Computed values

AgAlSeTe [I212121] by PET-MAD-S 1.6 (machine-learned potential) -> atomic volume 27.6 Å³ per atom
ZnCdTe2 [Pmn2_1] by r²SCAN -> atomic volume 31.8 Å³ per atom
Al4NiRhRu2 [Pmm2], uniaxial [100] strain of -3% by r²SCAN -> atomic volume 12.7 Å³ per atom
HfSSe [P-3m1] by r2SCAN+D3(BJ) -> atomic volume 23.8 Å³ per atom
CdMnV [I4mm] by r²SCAN -> atomic volume 14.5 Å³ per atom
CuKC2 [P4/mmm] by LDA -> atomic volume 20.7 Å³ per atom [experimental value: CuKC2 (P42/mmc): volume 22.92 Å³/atom (diffraction)]
BiBaAsO6 [P312] by r²SCAN -> atomic volume 15.5 Å³ per atom
HfCaNa2Te4 [P2/m], biaxially strained by -2.4% in the (001) plane by rev-vdW-DF2 -> atomic volume 29.2 Å³ per atom
Ti4MoWC4 [Pm] by HSE06 -> atomic volume 11.4 Å³ per atom
PdAuCa2 [P4/mmm] by PET-OMAD-S (machine-learned potential) -> atomic volume 21.8 Å³ per atom
Sn2ZnMgAs4 [I-4] by rev-vdW-DF2 -> atomic volume 27.0 Å³ per atom
NbGeAs [I4mm] by optB88-vdW -> atomic volume 17.2 Å³ per atom
VWSi2 [P-6m2] by PET-OMAD-S (machine-learned potential) -> atomic volume 13.8 Å³ per atom
ScGe2NbO8 [I-4] by HSE06 -> atomic volume 9.9 Å³ per atom
Al2ZnPt5 [Cmmm] by PBEsol -> atomic volume 14.3 Å³ per atom
IrAgNiCo [Pmm2] by HSE06 -> atomic volume 14.4 Å³ per atom